Simulation summary

zinc-blende SiGe (F-43m), -1% uniaxial strain along [001]
functional: GFN1-xTB (tight binding)
remark: doubtful: the gap is so narrow that the bands may be inverted
electron effective mass: 0.31 mₑ

orthorhombic Ta2Ir5Co (Amm2)
functional: rSCAN
remark: doubtful: it includes the strain energy of another functional's geometry
ΔEf: -0.62 eV per atom

Zr4Mo3 (C2/m)
functional: PBEsol
average DOS within approximately ±0.2 eV of the Fermi level: 1.180 states/eV per atom

cubic Ba3InO (Pm-3m)
functional: PBEsol
Poisson's ratio νH in the Hill approximation: 0.293
vL (polycrystal): 3.249 km/s
S-wave velocity of the polycrystalline material: 1.758 km/s
Debye temperature ΘD from the average sound velocity: 184.4 K

trigonal Ba3Nb2TiO9 (P-3m1)
functional: HSE06
average DOS within approximately ±0.4 eV of the Fermi level: 0.188 states/eV per atom

tetragonal MnNi6Cu (P4/mmm)
functional: PBEsol
total magnetic moment per atom: 0.73 μB/atom

hexagonal TlBr2I (P63/mmc)
functional: HSE06
calculated band gap: 2.81 eV

trigonal InMnVCl6 (P312)
functional: r2SCAN
mean atomic volume: 25.1 Å^3/atom

trigonal V2O (P-3m1), on the lattice of Ti2O
functional: r2SCAN
mean nearest-neighbour distance: 2.139 angstrom
avg. NN distance at the V site (3 neighbors): 2.139 angstrom

monoclinic SbNbO4 (C2/c)
functional: HSE06
calculated band gap: 3.09 eV
measured: SbNbO4 (Pna21): band gap = 3.1 eV (powder, diffuse reflectance)

Mn3Fe3Pt2Ni2 (P4mm)
functional: r2SCAN
total magnetic moment per atom: 2.16 μB/atom

BaSr2Bi2O6 (I4/mmm)
functional: MACE-MPA-0+D3(BJ) (machine-learned potential)
ΔEf: -2.21 eV per atom

tetragonal CdSn3O4 (I4mm)
functional: LDA
calculated lowest direct band-gap energy E_dir: 1.113 eV

tetragonal Na2CdSiS4 (I-42m)
functional: r2SCAN
ΔEf: -1.05 eV per atom

Sr4Zn (I4/mmm), +1.2% biaxial strain in the (100) plane
functional: HSE06
average DOS within approximately ±0.2 eV of the Fermi level: 1.028 states/eV per atom
E(ε) − E(0): 1.404 meV/atom
mean in-plane stress σ∥ (positive = tensile): 0.380 GPa

orthorhombic NbRu4Al3 (Cmmm)
functional: HSE06
minimum optical phonon frequency ω_min at the Γ point (imaginary modes negative): 149.8 cm-1

Sc5Co4In (P4/mmm)
functional: SevenNet-l3i5 (machine-learned potential)
elastic stiffness c44: 21.89 GPa
Poisson's ratio νH in the Hill approximation: 0.369
vL (polycrystal): 4.705 km/s
S-wave velocity of the polycrystalline material: 2.143 km/s
Debye temperature ΘD from the average sound velocity: 280.6 K

rhombohedral CsBiS2 (R3m)
functional: r2SCAN
compression modulus: 40 GPa

orthorhombic BaNb2O6 (barium metaniobate) (Pmma)
functional: HSE06
calculated band gap: 3.24 eV
measured: BaNb2O6 (C2221): band gap = 3.84 eV (powder, diffuse reflectance)

trigonal Mo2SSe3 (P3m1)
functional: GFN1-xTB (tight binding)
remark: doubtful: it relaxed to a cell whose proportions differ from the given one's by over 8%
compression modulus: 47 GPa

triclinic BaAg2SnSe3Te (P1)
functional: LDA
ΔEf: -0.63 eV per atom

MoH3F3 (R3m), at 12 GPa
functional: DD-RSH-CAM
calculated lowest direct band-gap energy E_dir: 6.218 eV

orthorhombic Rb3ReO4 (Imm2), on the lattice of Cs3ReO4
functional: TASK
remark: doubtful
electron effective mass: 4.22 mₑ

tetragonal CrPt4Au3 (I4/mmm)
functional: BEEF-vdW
total magnetic moment per atom: 0.41 μB/atom